First-principles data

1. strontium pyroantimonate weberite, face: (1 1 0), atoms: as cut: a search for surface states (r2SCAN) calculated portion of the bandgap spanned by surface states 2.30 eV
2. PN9S in P21/c, (111) surface: r2SCAN+rVV10 E_surf 0.12 J/m²
3. InGa3O6 in Cm, neutral O vacancy (V_O), O-rich conditions: HSE06 ΔEf 4.04 eV
4. Gd2Pt2Cd in P4/mbm, (201) surface: r2SCAN E_surf 1.06 J/m²
5. Cu2HgSiSeS3 in Cm: an optimally tuned hybrid (PBE-based) tuned fraction of short-range exact exchange 27.0 %, WF spread Ω for the orbital used to tune the hybrid 0.68 Å²
6. Mn3Al5 in I4/mmm, (114) surface: RPBE Ead of N using RPBE -0.41 eV
7. LiBeP in P4/nmm: HSE06 calculated minimum direct band gap 2.23 eV, ρ 2.02 g/cm³, energy above the lowest-energy combination of other phases -131 meV per atom [measured: density = 1.98 g/cm³ (anti-PbFCl type)]
8. CaLaMnNbO6 in Pc, (011) surface: r2SCAN (remark: may be polar) E_surf 1.20 J/m²
9. LaYO2(O2) in Cm: HSE06 calculated Eg 5.55 eV
10. C3H3O3N7 in P-1: HSE06 calculated Eg 4.25 eV
11. Cd2GeSe4 in I-4: G0W0 from r2SCAN (with r2SCAN's spin-orbit coupling added) calculated G0W0+SOC direct band gap 2.05 eV, calculated minimum direct gap minus fundamental gap from G0W0 with spin-orbit coupling 0.00 eV
12. C6H18B10O2 in P-1: r2SCAN+rVV10 ρ 1.26 g/cm³, energy above the lowest-energy combination of other phases 174 meV per atom, cohesion energy 4.63 eV/atom
13. MgHgSe2 in Pmn2_1: HSE06 calculated minimum direct band gap 1.32 eV, calculated band gap with SOC 1.26 eV
14. Bi8Te9 in R-3m: r2SCAN+rVV10 enthalpy of formation -0.24 eV/atom [measured: formation enthalpy = -286.9 kJ/mol (powder, 298 K, EMF of concentration cells)]
15. spinel magnesium orthogermanate, neutral Mg vacancy (V_Mg): r2SCAN with the RPA's correction formation energy of a neutral Mg vacancy including the random phase approximation correction 10.15 eV
16. CuHg2InSe4 in I-42m: HSE06 calculated minimum direct band gap 0.22 eV, calculated band gap with SOC 0.13 eV
17. Zr3TiGe4O12 in Pm: r2SCAN enthalpy of formation -2.55 eV/atom
18. KCaAsTe3 in P2_1/c, (100) surface: r2SCAN+rVV10 ΔE_ads (molecularly adsorbed H2, this calculation's functional) -0.08 eV
19. Zr5CuSn3 in P6_3/mcm: r2SCAN+rVV10 rigidity modulus 73 GPa, modulus of elasticity in tension 182 GPa
20. BeGeN2 in Pna2_1, start: r²SCAN: GW (G0W0 from r2SCAN) calculated Eg 5.60 eV [measured: BeGeN2 (Pmc21): band gap = 4.9 eV (powder, diffuse reflectance)]
21. HfPd12Pb3 in P4/mmm, (001) surface: PET-MAD, on structures that it relaxed and DFT didn't (remark: on the Pd side of (001), with the saddle 0.07 eV below the gas) dissociative adsorption barrier of gas-phase H2 (MLIP, on MLIP-relaxed structures) 0.00 eV
22. GeSb4Se8 in F-43m: r2SCAN+rVV10 rigidity modulus 6 GPa, modulus of elasticity in tension 17 GPa
23. Sr2BeO3 in Cmce: r2SCAN, with faces that a learned potential relaxed and DFT didn't nanoparticle formation energy ΔEf at a size of 5 nm, using slab models relaxed only with a machine-learned interatomic potential -2.868 eV/atom
24. CuGe2Sb3 in Cc, (100) surface: r2SCAN E_surf 0.55 J/m²